First-principles data

ScBi2O4F in C2/m was studied in r2SCAN, where its CBM effective mass equals 0.43 mₑ. PCl3 in P63 (at 1.5 gigapascals) was studied in PET-MAD-S 1.6+D3(BJ) (machine-learned potential) (remark: without LO-TO splitting), where its highest Γ-point phonon frequency equals 513 cm^-1. As measured, unstrained AlMnGe (Cu2Sb type, P4/nmm) has a saturation moment per atom of 0.567 μB. Within LDA, Cu2Sb-type AlMnGe in P4/nmm (+2% (110) biaxial strain) is found to have a magnetization M of 0.7 Bohr magnetons per atom. Within PET-OMat-S (machine-learned potential), Ru2LaGe2N in Fmmm is found to have a highest Γ-point phonon frequency of the simulation cell of 771.7 cm^-1. Within SevenNet-l3i5 (machine-learned potential), SnCuZr2 in P4/mmm (at the lattice parameters of Ti2CuSn) is found to have a lowest zone-center optical phonon frequency (negative if imaginary) of 135.6 cm^-1. Co3IrRu2Ta2 in C2/m was studied in LDA, where its N(E) within ~0.2 eV of E_F equals 1.012 states/eV per atom. Within PBEsol+SOC, Au4Ti in I4/m is found to have a N(E) within ~0.2 eV of E_F of 0.676 states/eV per atom. In the lab, PtI2 (phase not stated) shows a formation enthalpy of -16.7 kJ/mol (298 K). Within WC, β-PtI2 in P21/c (remark: doubtful: it includes the strain energy of another functional's geometry) is found to have a heat of formation of -0.3 eV per atom. Within r2SCAN+D4, GaAlB3N5 in R3m (+1.5% biaxial strain in the (0001) plane) is found to have a lowest zone-center optical phonon frequency (negative if imaginary) of 132.3 cm^-1, an orientationally averaged electronic relative permittivity ε_r,∞ of 4.815, a n_∞ (orientational average) of 2.194 and a birefringence (n_e − n_o) of -0.034. Within LDA, Ge2PtSe2S4 in Cm is found to have a hole effective mass (harmonic mean over directions) of 0.546 mₑ. Within r2SCAN, In4N3P in Cm is found to have a cell parameter a of 13.62 Å, a lattice constant b of 3.695 Å, a length of lattice vector c of 6.392 Å, a mass per unit volume of 6.195 g cm⁻³, a mean nearest-neighbour distance of 2.221 Å and an angle between the a and c axes of the conventional cell of 117.4 °. In experiments on Sn (alpha (diamond cubic), Fd-3m), the highest zone-centre phonon is 196.7 cm⁻¹ (film, 300 K, Raman mapping). Within r2SCAN, alpha-Sn (+1% (110) biaxial strain) (remark: without LO-TO splitting) is found to have a highest Γ-point phonon frequency of 186 cm^-1.